As measured, SrTiO3 (Pm-3m) has a volume of 11.91 Å³/atom (diffraction). PET-MAD-S 1.6+D3(BJ) (machine-learned potential) predicts that SrTiO$_3$ in R3m has a volume of 11.8 Å³ per atom.
PBE gives ZrCoH3 in Cmcm (+3.38% shear strain between [001] and [010]) a magnetic moment of 0.15 μB per atom.
optB88-vdW predicts that TiAsCl in P3m1 (+3% biaxial strain in the (0001) plane) has a calculated band gap of 0.98 eV.
CHGNet 0.3.0 (machine-learned potential) predicts that Te$_2$MoO$_9$ in P4/mmm has a lowest optical phonon at the zone centre (negative if imaginary) of -142.5 cm⁻¹.
PBE predicts that Hf$_2$ZrTiSi$_4$ in Pm has a formation energy of -0.82 eV per atom.
GLLB-SC predicts that a two-dimensional crystal of TeO$_2$ has an electron effective mass of 0.71 electron masses.
PBE+D3(BJ) predicts that Mg$_3$ZnO$_4$ in P4/mmm has a calculated smallest direct gap of 3.421 eV.
PBE predicts that Fe4Co in R-3m has a magnetic moment of 2.36 μB per atom.
In the lab, unstrained AgCrSe2 (R3m) shows an ordered moment of 2.7 μB (for Cr, neutron diffraction). PBE0 predicts that AgCrSe$_2$ in R3m (+1% biaxial strain in the (0001) plane) has a largest spin moment on one atom of 3.040 μB.
PW91 predicts that In$_2$PAs in R3m (remark: doubtful: it includes the strain energy of another functional's geometry) has a formation energy of -0.23 eV per atom.
PBE+U gives SrCaZr2O6 in Imm2 a volume of 13.8 Å³ per atom.
r2SCAN predicts that a two-dimensional crystal of Sn$_2$S$_3$Se (remark: doubtful) has an ionization energy of 6.77 eV.
PBE gives thortveitite (Sc$_2$Si$_2$O$_7$) in C2/m (+2% biaxial strain in the (001) plane) a longest distance from Si to its first shell of neighbours of 1.650 Å and a strain normal to the (001) plane of -1.951 %.
PBEsol predicts that LaBiIn2O6 in P-3m1 (-0.8% biaxial strain in the (0001) plane) has a lattice constant a of 3.740 Å, a lattice constant c of 12.55 Å, a density of 7.354 g/cm³, a mean distance to the nearest neighbour of 2.167 Å, a shortest distance from In to its first shell of neighbours of 2.091 Å and a longest distance from In to its first shell of neighbours of 2.160 Å.
PET-OMat-S (machine-learned potential) gives Zn$_6$SSe$_5$ in P3m1 a lowest optical phonon at the zone centre (negative if imaginary) of 32.77 cm⁻¹.
MACE-MPA-0 (machine-learned potential) gives rock-salt AgCl (+3% shear strain between [001] and [110]) an energy relative to the unstrained cell of 0.374 meV/atom and a shear stress of 0.180 GPa.